First-principles data

- MoSiC2 in P63mc, +2% biaxial strain in the (0001) plane: r²SCAN+D3(BJ) (remark: without LO-TO splitting) top optical phonon 761 cm-1
- hexagonal InGaO3 in P63/mmc, under an applied pressure of 3 GPa: PBEsol (remark: without LO-TO splitting) top optical phonon 665 cm-1
- Al2PAs in R3m: MACE-MPA-0+D3(BJ) (machine-learned potential) bulk modulus 96 GPa
- CaZnPt3O8 in R3m: PBEsol mean electron mass 1.24 m_e
- MgZn2O3 in Cm, (001) in-plane biaxial strain of -1.5%: LDA energy relative to the unstrained cell 3.332 meV/atom, mean in-plane stress, positive in tension -2.775 GPa
- ZnSnO3 in Pca21: PBEsol volume 11.1 Å³/atom
- GaScO3 in R-3: SevenNet-0 (machine-learned potential) volume 11.0 Å³/atom
- Ge6SiO8 in P63mc: r2SCAN (remark: doubtful: it includes the strain energy of another functional's geometry) energy of formation -1.56 eV/atom
- Sn4S2SeTe in Cmmm: LAK (remark: doubtful: it includes the strain energy of another functional's geometry) energy of formation -0.20 eV/atom
- Ce2SnPbO6 in R3: PET-OMat-S (machine-learned potential) volume 18.1 Å³/atom
- Ga4AlAs4Sb in Imm2, uniaxial [001] strain of -2.4%: PBE+D4 volume 23.7 Å³/atom
- SiC in Pmma: r2SCAN volume 10.6 Å³/atom; vs experiment: SiC (R3m): volume 10.33 Å³/atom (diffraction)
- Ni2CrVO6 in P21/m: r2SCAN net moment 0.10 μB/atom
- Cu: SCAN volume 11.3 Å³/atom; vs experiment: volume 11.81 Å³/atom (diffraction)
- Cu2SnGeO4 in Cm: rev-vdW-DF2 density of states within about 0.2 eV of the Fermi level 0.335 states/eV per atom
- Ga2PSb in P-4m2, (001) in-plane biaxial strain of +0.5%: PBE+D4 volume 24.3 Å³/atom